Simulation summary

| Compound | Space group | Case | Theory | Remark | Volume [Å³/atom] | measured |
|---|---|---|---|---|---|---|
| Sn₂Zn₅S₇ | R3m | - | PET-OMAD-S (machine-learned potential) | - | 22.0 | - |
| SrIrGe₃ | I4mm | +0.75% uniaxial strain along [110] | MACE-MPA-0 (machine-learned potential) | - | 20.8 | - |
| Be₄ZnTe₅ | R3̄m | - | PET-OMat-S (machine-learned potential) | - | 20.6 | - |
| Fe3Ni5 | Cmmm | - | DFT-r2SCAN | - | 11.0 | - |
| Fe₂GaC | P6̄m2 | -1% biaxial strain in the (10-10) plane | DFT-PBEsol | - | 10.2 | - |
| CoCu₂Al₃ | P4/mmm | - | DFT-PBEsol | - | 12.3 | - |
| InB3PBi3 | Pmm2 | - | DFT-r2SCAN | - | 21.3 | - |
| KAsS3 | Immm | - | DFT (LDA) | - | 23.8 | - |
| LaY₂Co₄Ga₂ | C2/m | +2.25% uniaxial strain along [001] | PET-OMat-S (machine-learned potential) | - | 18.4 | - |
| CuCl₂ | P2₁/c | - | DFT (LDA) | doubtful | 17.9 | CuCl2 (C2/m): volume = 21.92 Å³/atom (diffraction) |
| Cr₃FeCo₄ | I4/mmm | - | PET-OMat-S (machine-learned potential) | - | 10.9 | - |
| WNb2S4Se2 | P3m1 | - | GFN1-xTB (tight binding) | doubtful: it relaxed to a cell whose proportions differ from the given one's by over 8% | 17.4 | - |
| Na₂YScTe₄ | P2/m | - | DFT-HSE06 | - | 30.3 | - |
| TaNbSi3C5 | P3m1 | - | SevenNet-0 (machine-learned potential) | - | 11.9 | - |
| Mg₂Pt₉Ru | P4/mmm | - | DFT-PBEsol | - | 14.8 | - |
| Cs₄Au₂AsP | Amm2 | -0.8% uniaxial strain along [100] | DFT-PBEsol | - | 34.3 | - |